When hexagonal Gd2O3(0001) surface (P-3m1) (17.3 Å thin film) is calculated with DFT-r2SCAN, the IP is 6.06 eV.

We ran optB86b-vdW on the Al_B defect in a sheet of BP (1/16 substitution) and found that its IP is 5.41 eV.

We ran AM05 on a nanosheet of Zn2PbGeO4 (remark: doubtful) and found that its IP is 3.90 eV.

When the (100) surface of NaAlGe (P4/nmm) (4.2 Å film) is calculated with DFT-PBE, the IP is 3.13 eV.

Experimentally, GeSe (orthorhombic (GeS-type, Pnma)) has an ionisation energy of 5.47 eV (photoemission). We ran DFT-PBE on a nanosheet of orthorhombic GeSe (2L) and found that its IP is 4.50 eV.

When the (0001) surface of beta-Si3N4 (P63/m) (4.4 Å film) is calculated with PBE0@PBE, the IP is 7.16 eV.

We ran DFT-PBEsol on HfTe2(001) surface (Fd-3m) (11.3 Å thin film) and found that its IP is 5.11 eV.

When a nanosheet of ScCl3 (R-3) (3L) is calculated with vdW-DF-C09, the IP is 7.94 eV.

When In2GaAs2Sb(010) surface (Imm2) (6.5 Å thin film) is calculated with PBEsol+D3(BJ), the IP is 4.49 eV.

When a sheet of PtPBr (P3m1) (2 layers) is calculated with DFT (LDA) (remark: doubtful), the IP is 5.54 eV.

In experiments on AlN (P63mc), the ionisation energy is 9.5 eV (air-exposed epitaxial film, unchanged after sputter and anneal, synchrotron ARUPS). When wurtzite AlN(10-10) surface (P6_3mc) (13.5 Å thin film) is calculated with PBE+D3, the IP is 5.66 eV.

When a nanosheet of Ga2TeSe (R3m) (1L nanosheet) is calculated with r2SCAN+D3(BJ) (remark: doubtful), the IP is 5.35 eV.

We ran DFT-PBEsol on In2AlSb3(100) surface (I-4m2) (9.1 Å thin film) and found that its IP is 4.65 eV.

We ran PBE+D3(BJ) on MgZnO2(11-20) surface (P3m1) (9.8 Å thin film) and found that its IP is 5.68 eV.

When a nanosheet of Sn3S2Se4 (C2/m) (2L) is calculated with DFT-r2SCAN, the IP is 6.39 eV.

When the (110) surface of LaSO (Cmce) (5.4 Å film) is calculated with DFT-r2SCAN, the IP is 4.18 eV.

When a nanosheet of WMoS2Se2 (Cm) (1L nanosheet) is calculated with PBE+D3(BJ), the IP is 5.41 eV.

We ran DFT-PBEsol on SrCaTi2O6(100) surface (I-42m) (10.8 Å thin film) and found that its IP is 6.32 eV.

When diamond cubic Si(001) surface (Fd-3m) (H-terminated 15.0 Å slab) is calculated with HSE06@PBE, the IP is 5.26 eV.

When Cd2ZnS2Se(010) surface (Cm) (6.0 Å thin film) is calculated with DFT (LDA), the IP is 5.93 eV.

When Ga3PAsSb(11-20) surface (P3m1) (8.2 Å thin film) is calculated with DFT-PBEsol, the IP is 4.81 eV.

When a (11-20) slab of Hg2Zn3S5 (~8 Å thick, indexed on the ordered crystal's axes) is calculated with DFT-PBEsol, the IP is 5.89 eV.

When Pb2SnSe2Te(100) surface (Imm2) (8.7 Å thin film) is calculated with DFT-HSE06, the IP is 4.75 eV.

Experiment gives PbS (Fm-3m) an ionisation energy of 5 eV (photoemission threshold). We ran DFT-HSE06 on the (001) surface of galena (PbS) (Fm-3m) (12.0 Å film) and found that its IP is 4.90 eV.